TaBaNO$_2$ (space group P4mm, tetragonal) / HSE06 (remark: doubtful: two programs disagree under PBEsol) / calculated band gap 2.60 eV [measured: TaBaNO2 (Pm-3m): band gap 1.88 eV (powder, UV-vis diffuse reflectance)]
CoCsS$_2$ (space group Immm, orthorhombic), uniaxially strained by -3.6% along [001] / PBEsol / net moment 0.15 μB per atom
Mo$_3$TaTi$_2$ (space group Cmmm, orthorhombic), +2% [100] uniaxial strain, lateral dimensions fixed / HSE06 (remark: without LO-TO splitting) / top optical phonon 251 cm⁻¹
Tl$_2$CuAgS$_4$ (space group I$\bar{4}$2m, tetragonal), under biaxial strain of +3.6% in the (001) plane / SG4 / calculated band gap 0.00 eV